{"compound": "rhombohedral lanthanum orthoferrite", "system": "-1% axial strain in the [112̄0] direction", "method": "DFT-PBEsol", "remark": "doubtful", "mean atomic volume [Å³/atom]": 11.1, "experiment": "unstrained LaFeO3 (Pnma): volume 12.10 Å³/atom (50 K, diffraction)"}
{"compound": "AuPd4", "space_group": "I4/mmm", "method": "DFT-HSE06", "mean atomic volume [Å³/atom]": 15.5}
{"compound": "CoNi₃Ge₂", "space_group": "P4mm, no. 99", "system": "+2.4% biaxial strain parallel to (001)", "method": "PET-OMat-S (machine-learned potential)", "energy difference ΔE with respect to the unstrained lattice [meV per atom]": 10.55, "mean in-plane stress σ∥ (positive = tensile) [GPa]": 5.449}
{"compound": "Ge₃Sc₂Se₃Te₃", "space_group": "R3m, no. 160", "method": "MS-PBEl", "calculated band-gap energy [eV]": 0.00}
{"compound": "Ca₂TiO₃F₂", "space_group": "P4/nmm, no. 129", "system": "lattice fixed to that of Sr₂TiO₃F₂", "method": "DFT-PBEsol", "calculated band-gap energy [eV]": 2.15}
{"compound": "BaV3O8", "space_group": "C2/m", "system": "+2% biaxial strain in the (001) plane", "method": "DFT (LDA)", "calculated band-gap energy [eV]": 0.00}
{"compound": "ZnY₂SiN₄", "space_group": "I4̄2m, no. 121", "method": "DFT-PBEsol", "isotropic shear modulus μ (Hill approximation) [GPa]": 27.18, "polycrystalline Young's modulus (Hill) [GPa]": 76.33, "C11 [GPa]": 169.3, "C12 [GPa]": 112.2, "C13 [GPa]": 116.9}
{"compound": "tantalum phosphide", "space_group": "I4₁md, no. 109", "system": "-3% biaxial strain parallel to (100)", "method": "DFT-PBEsol", "energy difference ΔE with respect to the unstrained lattice [meV per atom]": 30.56, "mean in-plane stress σ∥ (positive = tensile) [GPa]": -10.80}
{"compound": "BaYPdNiO5", "space_group": "P4mm", "system": "at 5 GPa", "method": "SOGGA", "mean atomic volume [Å³/atom]": 12.1}
{"compound": "Y3Rh2Pt", "space_group": "P4/mmm", "method": "DFT-PBEsol", "remark": "doubtful", "density of states N(E) averaged over approximately EF ± 0.2 eV [states/eV per atom]": 0.428}
{"compound": "HfSn₃S₄Te₄", "space_group": "C2, no. 5", "method": "DFT-PBEsol", "⟨d⟩ from the Hf site to its 4 NNs [Å]": 2.498}
{"compound": "CsAuHgTe2", "space_group": "Cmme", "method": "DD-RSH-CAM", "calculated band-gap energy [eV]": 1.79}
{"compound": "CaTl₂MoWO₈", "space_group": "R3m, no. 160", "method": "DFT-HSE06", "calculated lowest direct bandgap [eV]": 4.604}
{"compound": "calcium orthovanadate", "space_group": "C2/m, no. 12", "method": "DFT-PBEsol", "calculated lowest direct bandgap [eV]": 3.544, "experiment": "Ca3V2O8 (R3c): optical gap 3.55 eV (powder, UV-vis diffuse reflectance onset)"}
{"compound": "TaMnPd₆", "space_group": "P4/mmm, no. 123", "method": "DFT-r2SCAN", "net magnetic moment μ [μ_B/atom]": 0.58}
{"compound": "MgIn₂Se₂Te₂", "space_group": "C2, no. 5", "method": "DFT-PBEsol", "polycrystalline transverse sound velocity [km s⁻¹]": 1.652, "elastic-constant Debye temperature TD [K]": 173.9}
{"compound": "BaSr3O4", "space_group": "Pm-3m", "method": "r²SCAN+SOC", "calculated lowest direct bandgap [eV]": 2.807}
{"compound": "Cu₆Hf₂TaAs₆", "space_group": "P3̄1m, no. 162", "system": "-3% biaxial strain parallel to (112̄0)", "method": "DFT-r2SCAN", "(112̄0) out-of-plane strain [%]": 3.211}
{"compound": "TiHf₂NbO₈", "space_group": "C222, no. 21", "method": "DFT-HSE06", "net magnetic moment μ [μ_B/atom]": 0.08}
{"compound": "SrMoFeP₂", "space_group": "I4̄m2, no. 119", "system": "UUD spin structure", "method": "HISS", "remark": "doubtful", "energy relative to the FM-initialized state [meV per Fe atom]": 15.05}
{"compound": "CoNi5", "space_group": "P4/mmm", "system": "+1.5% biaxial strain in the (001) plane", "method": "DFT-HSE06", "density of states N(E) averaged over approximately EF ± 0.2 eV [states/eV per atom]": 0.408, "spin polarisation of the electronic states near the Fermi level [%]": -54.21, "largest local spin magnetic moment μ_spin [μB]": 2.153}
{"compound": "NdIrInGa₄", "space_group": "P4/mmm, no. 123", "method": "DFT-r2SCAN", "remark": "doubtful: it includes the strain energy of another functional's geometry", "ΔHf [eV/atom]": -0.17}
{"compound": "Pd₂In₃", "space_group": "P3̄m1, no. 164", "method": "DFT-r2SCAN", "mean atomic volume [Å³/atom]": 20.1}
{"compound": "Sc₂GeAt₂", "space_group": "R3̄m, no. 166", "method": "OFR2", "remark": "doubtful: the gap is so narrow that the bands may be crossed or inverted", "calculated band-gap energy [eV]": 0.11}